crystal; space group; system; observed; method; calculated direct band gap [eV]
Li2ZnSnSe4; I-4; biaxially strained by -1% in the (001) plane; unstrained Li2ZnSnSe4 (monoclinic, Pc): band gap = 1.87 eV; optB88-vdW; 1.329
CaSnF4; R-3m; -; -; DFT-PBE; 3.977
CdZnSe2; P3m1; -; CdZnSe2 (alloy, F-43m): band gap = 2.1 eV (experimental value quoted from Adachi's 2009 compilation); PBEsol+D3; 0.742
wurtzite ZnS; P63mc; biaxially strained by +1% in the (0001) plane; unstrained ZnS (2H, P63mc): band gap = 3.91 eV (2 K, gap at Gamma); DFT (r2SCAN); 2.768
SrCaTi2O6; I-42m; -1.5% biaxial strain in the (001) plane; -; optB88-vdW; 2.248
MgZnO2; P4/mmm; under uniaxial strain of +3% in the [110] direction, other dimensions fixed; MgZnO2 (alloy, P63mc): band gap = 4.5 eV (film); HSE06@PBE; 4.217
Ag2MgHgAs2S6; P1; uniaxial [100] strain of +1.5%; -; DFT (r2SCAN); 1.832
wurtzite GaP; P63mc; -; GaP (P63mc): band gap = 2.19 eV (nanostructure, film, 10 K, photoluminescence excitation); GW (G0W0 from PBE); 2.152